Computed values

Calculations on LiCO2 (space group P2_1/c) with HSE06 hybrid DFT yield a calculated widest gap near the Fermi level of 5.692 eV and a calculated gap between filled and empty levels of 5.692 eV.

Calculations on AgAsS (space group Pnma) with HSE06 hybrid DFT yield a calculated widest gap near the Fermi level of 0.666 eV and a calculated gap between filled and empty levels of 0.666 eV.

Calculations on germanium substituting for gallium (site 2 of 2) in monoclinic digallium trisulfide (1 in 12) with DFT-LDA yield a calculated widest gap near the Fermi level of 0.632 eV and a calculated gap between filled and empty levels of 0.000 eV. In experiments on undoped Ga2S3 (α, monoclinic, Cc), the optical gap is 3.44 eV.

Calculations on fluorine substituting for oxygen in calcium zirconium trioxide (space group R-3) (1 in 18) with HSE06 hybrid DFT yield a calculated widest gap near the Fermi level of 5.406 eV and a calculated gap between filled and empty levels of 0.000 eV.

Calculations on Sb substituting for Pb (site 1 of 4) in Pb7Se2Te5 (space group P-1) (1 in 14) with AM05 (remark: doubtful: the cells may differ in a second way, such as a distortion that only some of them made, so their differences needn't come from the stated change) yield a calculated widest gap near the Fermi level of 0.636 eV.

With RS-DDH+SOC, we obtain for Se substituting for S in Ag2HgGeS4 (space group I-42m) (1 in 16) a calculated widest gap near the Fermi level of 1.040 eV and a calculated gap between filled and empty levels of 1.040 eV.

With r2SCAN+D3(BJ)-ATM, we obtain for In3PAs2 (space group P2_1) a calculated widest gap near the Fermi level of 0.485 eV and a calculated gap between filled and empty levels of 0.485 eV. Experimentally, In3PAs2 (alloy, F-43m) has a band gap of 0.7 eV (0 K, transmission edge and photoluminescence).

With CAM-B3LYP, we obtain for Sn7Ge5Si4 (space group P1) a calculated widest gap near the Fermi level of 0.862 eV and a calculated gap between filled and empty levels of 0.862 eV.

Calculations on a neutral Li interstitial in La2ScFeO6 (space group P-1) (30-atom cell) with r2SCAN meta-GGA (remark: not the ground state; doubtful) yield a calculated widest gap near the Fermi level of 1.073 eV.

Calculations on GeSi11 (space group Fmm2) with HSE06 hybrid DFT yield a calculated widest gap near the Fermi level of 0.792 eV and a calculated gap between filled and empty levels of 0.792 eV.

With HSE06 hybrid DFT, we obtain for rhodium substituting for aluminum in alpha-silver aluminium oxide (1 in 13) a calculated widest gap near the Fermi level of 2.586 eV and a calculated gap between filled and empty levels of 2.586 eV. Experimentally, undoped AgAlO2 (R-3m) has an optical gap of 3.6 eV (powder, diffuse reflectance).

With r2SCAN+D3(BJ), we obtain for niobium substituting for scandium in wolframite-type scandium orthotantalate (1 in 4) a calculated widest gap near the Fermi level of 3.437 eV and a calculated gap between filled and empty levels of 0.389 eV.